Pb2BiTaO6 in P4/mmm, no. 123 by r2SCAN+rVV10 -> volume per atom 15.1 A^3/atom
ordered Ba0.5Ca0.5TiO3 in Pmm2, no. 25 by rigid-ion Morse (force field) (remark: doubtful: it relaxed to a cell whose proportions differ from the given one's by over 8%) -> volume per atom 12.1 A^3/atom
YGaO3 in R-3, no. 148, R-3 ordering, 71% unlike pairs by DFT-PBEsol -> volume per atom 11.9 A^3/atom
HfSn2 in P6222, +2.4% biaxial strain in the (0001) plane by r2SCAN+SOC -> volume per atom 23.2 A^3/atom
Li3Ge2 in P4/mbm by DFT-PBE -> volume per atom 17.2 A^3/atom
ordered CdSe0.75Te0.25 in P3m1, no. 156 by PET-MAD-S 1.6 (machine-learned potential) -> volume per atom 30.4 A^3/atom
ordered Si0.5Ge0.5 in Cm, no. 8 by DFT-PBEsol -> volume per atom 21.3 A^3/atom
Li2SrTa2S7 in I4/mmm, no. 139, at 4 GPa by DFT-PBE -> volume per atom 19.1 A^3/atom
ScTaTi4 in F-43m, no. 216 by DFT-PBE -> volume per atom 18.9 A^3/atom
zinc-blende AlP in F-43m, -0.8% uniaxial strain along [110] by GFN1-xTB (tight binding) -> volume per atom 21.4 A^3/atom
marshite (CuI) by DFT-r2SCAN -> volume per atom 27.7 A^3/atom [lab value: volume = 27.74 Å³/atom (diffraction)]
ZrSiC2 in Cm, no. 8, under uniaxial strain of -3% in the [001] direction by DFT-PBE -> volume per atom 12.1 A^3/atom